According to PBEsol+D3(BJ), the (110) surface of chalcopyrite AgInSe2 (I-42d) (6.6 Å film) has a conduction band minimum below the vacuum level of 4.4 eV. According to DFT (PBE), the (11-20) surface of CaHCl (P63/mmc) (3.8 Å film) has a conduction band minimum below the vacuum level of 2.5 eV. At the MACE-MPA-0 (machine-learned potential) level, the (100) surface of tantalum pentoxide (Cmmm, no. 65) (7.7 Å film) shows a γ_surf of 0.6 J m⁻². At the DFT (PBE) level, the neutral B interstitial (Bᵢ) in MoAl₁₂ (Im3̄, no. 204) (26-atom cell) shows a maximum host-atom displacement Δr_max of 0.218 angstrom. According to HSEsol, a 2D slab of Bi₃SbSeTe₅ (Cm, no. 8) (2 layers) (remark: doubtful) has a conduction band minimum below the vacuum level of 4.7 eV. At the DFT (PBE) level, a W substitutional on Ti (WTi) in TiTaAl₆ (P4/mmm, no. 123) (under +1% of biaxial strain in the (001) plane, 1 in 4) shows a lattice parameter along the a axis of 3.887 angstrom, a unit-cell edge length c of 8.521 angstrom, an average nearest-neighbor distance at the 12-coordinate dopant site of 2.826 angstrom and a lattice volume change on a per-atom basis of -0.685 %. According to DFT (PBE), an Al substitutional on Ge (AlGe) in GeSi₂O₆ (C2, no. 5) (25% Al) has a lattice parameter along the a axis of 8.899 angstrom, a unit-cell parameter b of 5.013 angstrom, a unit-cell edge length c of 5.586 angstrom, an average nearest-neighbor distance at the 4-coordinate dopant site of 1.757 angstrom and a lattice volume change on a per-atom basis of 1.643 %. According to DFT (PBEsol), the (101̄1) surface of OsPt₄ (R3̄m, no. 166) (7.1 Å film) has a mean NN distance of 2.628 angstrom, a slab thickness d between the centres of the outermost atoms of 6.883 angstrom and a closest atom–atom distance of 2.596 angstrom. At the HSE06@PBE level, the (110) surface of ordered Mg₀.₅Zn₀.₅O (P4/mmm, no. 123) (12.6 Å film) shows a calculated minimum direct energy gap of 4.564 eV. When Mg0.5Zn0.5O (alloy, P63mc) is measured, the band gap is 4.5 eV (film). According to DFT (PBEsol), the (101̄0) surface of TaCr₂ (P6₃/mmc, no. 194) (4.2 Å film) (remark: doubtful) has an E_vac − E_F of 4.4 eV. According to HSE03, the (100) surface of t-zirconia (10.9 Å film) (remark: doubtful: the cells may differ in a second way, such as a distortion that only some of them made, so their differences needn't come from the stated change) has a calculated band gap of 4.9 eV. Measurements on bulk ZrO2 (tetragonal, P42/nmc) find a band gap of 5.8 eV. According to rSCAN, MgCd2In2SiO8 (Cm) has a m_e* of 0.25 mₑ. According to DFT (PBEsol), a sheet of Ge2AsP has a valence band maximum below the vacuum level of 5.4 eV. According to DFT (PBE), a 2D slab of Ga₆Te₂SSe₃ (remark: doubtful: the cell and its end members may not have kept one structure) has an E_mix (reference: Ga₂TeSe and Ga₂SSe sheets of the same type) of -8.887 meV per atom. According to DFT (PBE), the (001) surface of NaCl-type tin selenide (15.0 Å film) has a conduction band minimum below the vacuum level of 3.7 eV. When SnSe (orthorhombic (GeS-type, Pnma)) is measured, the electron affinity is 4.03 eV ((100) face, photoemission plus optical absorption). According to DFT (LDA), the (001) surface of rock-salt tantalum carbide (4.4 Å film) (remark: doubtful: it includes the strain energy of another functional's geometry) has a γ_surf of 2.2 J m⁻². Experiment gives TaC (phase not stated) a mean surface energy of 1.29 J/m² (1373 K).